{"compound": "Cu8In4Al4Te15S", "space_group": "P1", "method": "HSEsol", "computed VBM–CBM gap [eV]": 1.50}
{"compound": "BaSO4", "space_group": "Pnma", "system": "(001) surface", "method": "r2SCAN", "surface energy per unit area [J m⁻²]": 0.41}
{"compound": "Sc3SbTe2", "space_group": "Immm", "system": "pH: 7", "method": "a Pourbaix diagram (r2SCAN+rVV10, with tabulated energies of ions and oxides)", "energy above the Pourbaix hull at pH = 7 and E = 0 V [eV per atom]": 1.65, "fraction of non-O, non-H atoms dissolved or released as gas at pH 7 and 0 V [%]": 0.00, "volume of O-bearing solid corrosion products normalized to the volume of material consumed (pH 7, 0 V)": 0.6}
{"compound": "double perovskite calcium orthotellurate", "method": "r2SCAN+rVV10", "formation energy from the elements [eV per atom]": -2.69}
{"compound": "Cu2MnTe2", "space_group": "F-43m", "method": "r2SCAN+rVV10", "bulk modulus [GPa]": 68}
{"compound": "PbAlO(BO3)", "space_group": "Pnma", "method": "HSE06 with spin-orbit coupling where it matters, over all directions", "electron band mass [mₑ]": 1.10}
{"compound": "β-Mn-type W3Al2C", "method": "RPBE", "remark": "−1.76 eV and −2.07 eV on other faces", "O adsorption energy (RPBE) [eV]": -1.344}
{"compound": "ordered Mg0.5Cd0.5Te", "space_group": "P-4m2", "method": "HSE06", "computed VBM–CBM gap [eV]": 2.29}
{"compound": "weberite-type Y3TaO7", "space_group": "C2221", "method": "r2SCAN+rVV10", "shear modulus [GPa]": 88, "Young's modulus of elasticity [GPa]": 221}
{"compound": "β-lead(II) oxide", "system": "copper replacing lead", "method": "r2SCAN+rVV10, against HSE06's band edges", "donor energy level below the bottom of the conduction band [eV]": 2.02, "acceptor transition level relative to the valence band maximum [eV]": 2.13, "depth of the deepest CTL from the closest band edge [eV]": 0.93, "defect PL peak position [eV]": 1.29, "classical carrier capture barrier ΔEb [eV]": 0.56}
{"compound": "CaCeGe2", "space_group": "Cmcm", "method": "r2SCAN+rVV10", "remark": "the magnetic order is undecided", "largest local moment [μB]": 1.08, "magnetization [T]": 0.18, "abs(P(EF)) [%]": 19, "ferromagnetic stabilization energy relative to the lowest competing magnetic order [meV per magnetic atom]": 1}
{"compound": "AgAlSiSe4", "space_group": "I-4", "method": "DD-r2SCANH with spin-orbit coupling", "computed VBM–CBM gap [eV]": 3.59}